Computed values

We ran PBE on B2Nb2SO7 in Cm (-2% biaxial strain in the (010) plane) and found that its computed smallest direct gap is 1.196 eV.

When wurtzite SiGe in P63mc (-1.2% uniaxial strain along [0001]) is calculated with HSE03, the computed smallest direct gap is 0.729 eV.

When orthorhombic tridymite (SiO2) in C2221 (+1.5% uniaxial strain along [100], other dimensions held) is calculated with WC, the computed smallest direct gap is 5.840 eV. As measured, unstrained SiO2 (P42/mnm) has an optical gap of 8.75 eV (single crystal, 290 K, optical absorption threshold).

We ran r2SCAN on a 2D form of GeSb<sub>2</sub>STe<sub>3</sub> and found that its computed smallest direct gap is 0.616 eV.

When In<sub>4</sub>Ga<sub>4</sub>P<sub>5</sub>As<sub>3</sub> in Cm, no. 8 (-0.8% [010] uniaxial strain) is calculated with HSE06, the computed smallest direct gap is 1.099 eV.

We ran optB88-vdW on YLuAl2O6 in P-3m1 (-1.2% biaxial strain in the (0001) plane) and found that its computed smallest direct gap is 4.181 eV.

When GeHfO<sub>4</sub> in P2<sub>1</sub>, no. 4 is calculated with PBE, the computed smallest direct gap is 4.485 eV.

When Al2InGaO6 in P-3m1 (+1.5% uniaxial strain along [0001]) is calculated with PBE0@PBE, the computed smallest direct gap is 5.382 eV.